DFT results

Crystal & Symmetry & Theory & Cell volume per atom [Å^3/atom] & expt. \\
\hline
Cd2Si2P3Bi & C2 & DFT-r2SCAN & 23.8 & - \\
AgAl$_{2}$Cu & Cmme, no. 67 & DFT-r2SCAN & 14.8 & - \\
Cs2AgRhH6 & P-3m1 & LAK & 18.7 & - \\
CdGa & P-6m2, no. 187 & DFT-r2SCAN & 20.8 & - \\
Ag6N2O6SeS & R3 & AM05 & 14.8 & - \\
CrIrTa$_{2}$ & P4/mmm, no. 123 & PET-OMAD-S (machine-learned potential) & 15.1 & - \\
PdTa$_{3}$Zn$_{2}$ & P4/mmm, no. 123 & DFT-HSE06 & 16.0 & - \\
Mg$_{3}$STe$_{2}$ & Imm2, no. 44 & HISS & 29.4 & - \\
Mg4CdZnO6 & P-3m1 & AM05 & 10.2 & - \\
AsNaSe$_{2}$ & R3m, no. 160 & LAK & 24.1 & AsNaSe2 (Pc): volume 25.47 Å³/atom (100 K, diffraction) \\
Cs2RbNa3As2 & R-3m & SevenNet-l3i5 (machine-learned potential) & 40.5 & - \\
Hg$_{7}$S$_{2}$Se$_{3}$Te$_{2}$ & R3m, no. 160 & DFT-PBEsol & 29.4 & - \\